DFT results

Compound & Symmetry & System & Theory & Remark & Volume [Å³/atom] & lab value \\
\hline
HfZrTaSe6 & P3m1 & +0.5% biaxial strain in the (0001) plane & r2SCAN+D3(BJ) & - & 24.3 & - \\
Ni7 Pt1 Sn8 & P$\bar{3}$m1 & -1.5% uniaxial strain parallel to [1$\bar{1}$00] & GGA-PBEsol & - & 17.1 & - \\
Pt3 Rb2 S4 & Fmmm & ε$_{biax}$ = -3% in the (001) plane & GGA-PBEsol & - & 24.0 & unstrained Pt3 Rb2 S4 (Fmmm): volume = 25.59 Å³/atom (diffraction) \\
ilmenite-type MgGeO3 & R-3 & +0.5% uniaxial strain along [0001] & PET-OMAD-S (machine-learned potential) & - & 9.8 & unstrained MgGeO3 (R-3): volume = 9.67 Å³/atom (diffraction) \\
Cd3 Se1 Te2 & P$\bar{3}$m1 & - & r2SCAN+rVV10 & doubtful: two programs disagree under rev-vdW-DF2 & 26.1 & - \\
F6 N1 Pd1 Se2 & Cmmm & - & r2SCAN+D3(BJ) & - & 15.5 & - \\
Al1 Cu1 Mg2 Te4 & I$\bar{4}$2m & - & vdW-DF & - & 32.6 & - \\
Ag1 Ti2 & I4/mmm & - & SevenNet-l3i5 (machine-learned potential) & - & 17.4 & - \\
Co1 Fe1 Hf2 & P4/mmm & - & MACE-MPA-0 (machine-learned potential) & - & 15.4 & - \\
Cd1 K2 Si1 Te4 & Fmm2 & ε$_{biax}$ = +1.5% in the (010) plane & PET-OMAD-S (machine-learned potential) & - & 32.3 & - \\
TaRuCo2 & I4/mmm & +0.8% biaxial strain in the (001) plane & PET-OMat-S (machine-learned potential) & - & 13.1 & - \\
Pt1 S6 Te2 & C2/m & +0.75% uniaxial strain parallel to [010] & HSE06+D3 & - & 24.5 & - \\